compound	symmetry	case	theory	remark	ω_max(Γ) [cm^-1]	measured
ordered W₀.₂₅Mo₀.₇₅S₂	P6̄m2	under biaxial strain of -2.4% in the (0001) plane, other dimensions fixed	rVV10	without LO-TO splitting	457	-
wurtzite AlAs	P63mc	-	MACE-MPA-0 (machine-learned potential)	without LO-TO splitting	327	AlAs (zinc blende, F-43m): highest zone-centre phonon 363 cm⁻¹ (Raman)
Sb₂Te₃	-	free-standing 2D crystal, under an in-plane biaxial strain of +0.5%	LDA	without LO-TO splitting	177	-
cubic antiperovskite Ca₃GeO	Pm3̄m	-	MACE-MPA-0 (machine-learned potential)	without LO-TO splitting	317	-
ordered Mg₀.₅Zn₀.₅O	P3m1	(0001) biaxial strain, ε = +0.8%	RPBE	without LO-TO splitting	503	-
KF	Fm-3m	+1% uniaxial strain along [001]	r²SCAN+D3(BJ)-ATM	without LO-TO splitting	203	unstrained KF (Fm-3m): highest zone-centre phonon 185.8 cm⁻¹
Bi₂SeTe₂	-	free-standing 2D crystal, under an in-plane biaxial strain of -0.8%	PET-MAD-S 1.6 (machine-learned potential)	without LO-TO splitting	173	-
Ge₂O₃	P2₁/c	-	MACE-MPA-0 (machine-learned potential)	without LO-TO splitting	603	-
HfSSe	-	free-standing 2D crystal	GGA-PBEsol	without LO-TO splitting	309	-
HfZr3O8	Pmm2	+3% biaxial strain in the (010) plane, other dimensions held	GGA-PBE	without LO-TO splitting	664	-
FeSi-type RuSi	P2₁3	-	r²SCAN	without LO-TO splitting	447	-
hafnium chromium titanium nitride (HfCrTiN₃)	Imm2	-	SevenNet-0 (machine-learned potential)	without LO-TO splitting	506	-
ordered Cd₀.₅Zn₀.₅Te	P4̄m2	-	LDA	without LO-TO splitting	179	-
Al₂CS	R3m	-	LDA	without LO-TO splitting	749	-
W2PtGa5	P4/mmm	-	PET-OMat-S (machine-learned potential)	without LO-TO splitting	197	-
CdI2-type Te₂Ti	-	-	LDA	without LO-TO splitting	282	-